{"formula": "MgScSe2I", "sg": "I-4m2", "xc": "GW (G₀W₀@PBE)", "calculated smallest direct gap [eV]": 3.222}
{"formula": "Ag2InSn", "sg": "P3m1", "case": "+1.6% (0001) biaxial strain, out-of-plane dimension fixed", "xc": "PBEsol", "remark": "doubtful", "density of states within about 0.2 eV of the Fermi level [states/eV per atom]": 0.382, "energy relative to the unstrained cell [meV/atom]": 5.030}
{"formula": "VNbO4", "sg": "Cmmm", "case": "(010) plane strained biaxially by +2%", "xc": "PET-OMat-S (machine-learned potential)", "energy relative to the unstrained cell [meV/atom]": 13.93, "mean in-plane stress, positive in tension [GPa]": 9.204}
{"formula": "HP3-SiS2", "xc": "PET-OMAD-S+D3(BJ) (machine-learned potential)", "volume [Å³ per atom]": 20.2, "experimental value": "volume 21.34 Å³/atom (diffraction)"}
{"formula": "Sr3O2Se", "sg": "P-3m1", "xc": "PBEsol", "bulk modulus [GPa]": 70}
{"formula": "In2GaAlO6", "sg": "Cm", "xc": "MACE-MPA-0 (machine-learned potential)", "bulk modulus [GPa]": 101}
{"formula": "Nb2CN", "sg": "Imm2", "case": "+1% biaxial strain in the (001) plane", "xc": "LDA", "density of states within about 0.2 eV of the Fermi level [states/eV per atom]": 0.533, "mean Fermi velocity [10⁵ m/s]": 3.314}
{"formula": "NiPt", "sg": "R-3m", "case": "at 1.5 GPa", "xc": "optB88-vdW", "volume [Å³ per atom]": 13.5}
{"formula": "ordered Ta0.5Nb0.5Al3", "sg": "Cmmm", "xc": "MACE-MPA-0 (machine-learned potential)", "formation energy [eV per atom]": -0.39}
{"formula": "Pd8Ge3Si", "sg": "Pmm2", "case": "at 16 GPa", "xc": "LAK", "calculated band gap [eV]": 0.00}
{"formula": "TaWB4", "sg": "P-6m2", "xc": "PBE", "density [g/cm³]": 11.86, "mean distance to the nearest neighbour [Å]": 1.950, "lattice constant a [Å]": 3.034, "lattice constant c [Å]": 14.33, "mean distance from the Ta site to its 10 nearest neighbours [Å]": 2.412}
{"formula": "tetragonal BaTiO3", "sg": "P4mm", "case": "uniaxially strained by -2% along [100]", "xc": "SevenNet-l3i5 (machine-learned potential)", "remark": "without LO-TO splitting", "highest zone-center phonon frequency [cm⁻¹]": 581, "experimental value": "unstrained BaTiO3 (P4mm): highest zone-centre phonon 515 cm⁻¹ (single crystal, Raman)"}
{"formula": "Zn2SnSe2Te", "sg": "I4/mmm", "xc": "LDA", "volume [Å³ per atom]": 22.4}
{"formula": "InGa2As3", "sg": "P3m1", "case": "+0.8% biaxial strain in the (10-10) plane", "xc": "PET-MAD-S 1.6+D3(BJ) (machine-learned potential)", "volume [Å³ per atom]": 24.6}
{"formula": "ordered MoTe0.5Se0.5", "sg": "P3m1", "xc": "rev-vdW-DF2", "formation energy [eV per atom]": 0.12}
{"formula": "ordered Hf0.25Zr0.75O2", "sg": "P-4m2", "case": "(001) plane strained biaxially by +3%", "xc": "MACE-MPA-0+D3(BJ) (machine-learned potential)", "energy relative to the unstrained cell [meV/atom]": 33.12, "mean in-plane stress, positive in tension [GPa]": 14.89}